Compound, Space group, System, measured, Theory, Remark, Cell volume per atom [Å³ per atom]
zinc-blende aluminium phosphide, -, -1.5% biaxial strain parallel to (111), -, PBEsol, -, 20.0
CdBe3S3Se, Pmm2, -1.5% uniaxial strain along [100], -, TM, -, 17.1
Zr3Sb, Pmmn, -, -, r2SCAN, -, 22.2
beta-TaNO, -, +2% biaxial strain parallel to (001), unstrained TaNO (P21/c): volume 10.66 Å³/atom (diffraction), LDA, -, 10.7
In2AlCo6Sc3, C2/m, -, -, HSE06, -, 14.0
NiAu2Si, I4/mmm, -, -, MACE-MPA-0 (machine-learned potential), -, 15.0
NbZrCN, P21/m, -, -, r2SCAN+D3(BJ)-ATM, -, 11.7
ScNaO2, P63/mmc, -, ScNaO2 (R-3m): volume 11.77 Å³/atom (diffraction), r2SCAN, -, 11.7
In4AsP3, Cm, -, -, HSE06, -, 26.4
Ga2S3 (gallium sesquisulfide), Imm2, +1% biaxial strain parallel to (001), "unstrained Ga2S3 (Cc): volume 21.34 Å³/atom (294 K, diffraction)", LDA, -, 20.8
InCd2AgS4, I-42m, -3% biaxial strain parallel to (001), -, HSE06, -, 24.7
SnMgPb3Te5, R3m, -, -, r2SCAN, -, 32.7
GaInSc2N4, P2/m, -, -, r2SCAN, -, 11.2
Cs2NaAsBr2Cl4, I4/mmm, -, -, PBEsol, -, 30.0
In2P2S2Te5Se, P1, -, -, PET-OMAD-S+D3(BJ) (machine-learned potential), -, 27.6
AgSrAs, P-6m2, -, AgSrAs (P63/mmc): volume 24.55 Å³/atom (diffraction), HSE06, -, 25.5
In2SrI4, C2/m, at 2 gigapascals, -, PET-OMat-S+D3(BJ) (machine-learned potential), doubtful: it relaxed to a cell whose proportions differ from the given one's by over 8%, 36.3
SrGeAs2O8, C2/m, -, -, PBEsol, -, 13.1
CdI2-type tin(IV) selenide, -, -, volume 25.64 Å³/atom (diffraction), PET-MAD-S 1.6+D3(BJ) (machine-learned potential), -, 26.1
Sb2Se2Te, Cm, -, Sb2Se2Te (R3m): volume 28.79 Å³/atom (diffraction), r2SCAN+D4+SOC, -, 29.1
Au5Ta, C2/m, at 12 gigapascals, -, PET-OMAD-S (machine-learned potential), -, 16.1
Tl2AsBi, I-42d, -, -, HSE06, -, 35.3
HgMg3S4, Cmmm, -, -, PBEsol, -, 18.3
GaAgY, P-6m2, -, -, PBEsol, -, 20.4
MoNb5, P4/mmm, -, -, HSE06, -, 17.3
D022 Pd3Ta, -, +3% biaxial strain parallel to (001), unstrained Pd3Ta (I4/mmm): volume 15.01 Å³/atom (diffraction), revTPSS, -, 15.4
CuPdLa2Ge2, P-6m2, -, -, HSE06, -, 22.8
YAg2Al3, P6/mmm, -, -, BLYP, -, 20.0
GaAl3As3Sb, Amm2, -, -, HISS, -, 24.1
Ge2TeS2Se, Cm, -, -, HSE06+D3(BJ), -, 28.0
LaYO3 (lanthanum yttriate), P-6m2, -, -, SevenNet-l3i5+D3(BJ) (machine-learned potential), -, 20.4
Ca2GeS3, P-3m1, -, -, HSE06, -, 22.3